| Compound | Space group | System | Functional | Remark | Result | experimental value |
|---|---|---|---|---|---|---|
| rhombohedral NaBiS2 | R-3m, rhombohedral | - | DFT (PBEsol) | - | density 5.244 g/cm³; mean distance to the nearest neighbour 2.841 Å; lattice constant a 4.013 Å; lattice constant c 20.16 Å; mean distance from the Bi site to its 6 nearest neighbours 2.819 Å | - |
| CaHgO2 | R-3m | - | DFT (PBEsol) | without LO-TO splitting | highest zone-center phonon frequency 658 cm⁻¹ | - |
| cubic ZnSe | - | +1% strain applied along the [001] axis | PET-OMat-S (machine-learned potential) | - | mean lattice thermal conductivity at 300 K 15.28 W/(m K); lattice thermal conductivity across the c axis at 300 K 15.04 W/(m K); lattice thermal conductivity along the c axis at 300 K 15.76 W/(m K); mean lattice thermal conductivity at 300 K with a single isotope of each element 16.09 W/(m K) | unstrained ZnSe (F-43m): thermal conductivity 18 W/(m K) (300 K, CVD material); unstrained ZnSe (sphalerite, F-43m): thermal conductivity 19 W/(m K) |
| HfZrCSi | P4/mmm | - | DFT (PBE) | - | density of states within about 0.2 eV of the Fermi level 0.186 states/eV per atom; mean Fermi velocity 4.306 10⁵ m/s | - |
| tetragonal TiSiSe | P4/nmm, tetragonal | - | PET-OMAD-S (machine-learned potential) | - | bulk modulus 117 GPa | - |
| NaCl-type RbBr | - | - | DFT (PBEsol) | - | hole mass (harmonic mean over directions) 1.337 m_e; shear modulus (Hill average) 6.95 GPa; Young's modulus (Hill average) 17.90 GPa; elastic constant C11 33.68 GPa; elastic constant C12 4.15 GPa | shear modulus 6.5 GPa (polycrystal, 298 K), Young's modulus 16.71 GPa (NaCl structure, polycrystal, 298 K, Voigt-Reuss-Hill average of single-crystal constants, from single-crystal elastic constants), C11 31.7 GPa (single crystal, 298 K, adiabatic), C12 4.8 GPa (single crystal) |
| Ca2SeO | P4/mmm | - | DFT (PBEsol) | - | bulk modulus 66 GPa | - |
| rock-salt SrS | - | (001) biaxial strain, ε = -1.5% | DFT (PBEsol) | - | density 3.837 g/cm³; mean distance to the nearest neighbour 2.939 Å; shortest distance from Sr to its first shell of neighbours 2.939 Å; longest distance from Sr to its first shell of neighbours 2.998 Å; strain normal to the (001) plane 0.462 % | unstrained SrS (cubic, Fm-3m): density 3.7 g/cm³ (288 K) |
| antiperovskite La3InN | - | - | DFT (PBEsol) | - | density 6.968 g/cm³; mean distance to the nearest neighbour 2.743 Å; lattice constant a 5.066 Å; mean distance from the La site to its 2 nearest neighbours 2.533 Å | density 6.821 g/cm³ (cubic, calculated from X-ray lattice parameter), a = 5.128 Å |
| omeiite (OsAs2) | - | - | GLLB-SC | doubtful | hole mass (harmonic mean over directions) 1.620 m_e | - |
| rock-salt ZrN | Fm-3m, cubic | pressurized to 2.5 GPa | RPBE | - | volume 12.2 Å³ per atom | ZrN (Fm-3m) at ambient pressure: volume 11.99 Å³/atom (diffraction) |
| rock-salt BaO | Fm-3m | at 6 GPa | DFT-LDA | doubtful | mean linear thermal expansion coefficient at 300 K 6.296 10⁻⁶/K; mean Grüneisen parameter at 300 K 1.067 | BaO (Fm-3m) at ambient pressure: Grüneisen parameter 1.56; BaO (cubic, Fm-3m) at ambient pressure: linear thermal expansion coefficient 17.8 10⁻⁶/K |
| tetragonal CaAg | P4/mmm, tetragonal | - | DFT (PBEsol) | doubtful: the cell and its end members may not have kept one structure | energy of mixing from Ca and Ag in the Fm-3m structure -293.7 meV/atom | - |
| zinc-blende GaAs | F-43m | -4.5% biaxial strain in the (111) plane | DFT (PBEsol) | - | Poisson's ratio (Hill average) 0.294; longitudinal speed of sound in a polycrystal 5.193 km/s; transverse speed of sound in a polycrystal 2.804 km/s; elastic Debye temperature 336.8 K | unstrained GaAs (F-43m): longitudinal speed of sound 5150 m/s, transverse speed of sound 3.35 km/s (single crystal, 300 K, piezoelectrically active shear mode), Debye temperature 345 K (calorimetric, low-temperature T^3 limit of the heat capacity); unstrained GaAs (sphalerite, F-43m): Poisson's ratio 0.29 |
| trigonal SrMg2N2 | P-3m1, trigonal | - | DFT-LDA | - | mean electron effective mass 0.51 electron masses | - |
| hexagonal LiBaBi | P63/mmc, hexagonal | - | HSE06@PBE | - | calculated band gap 0.94 eV | - |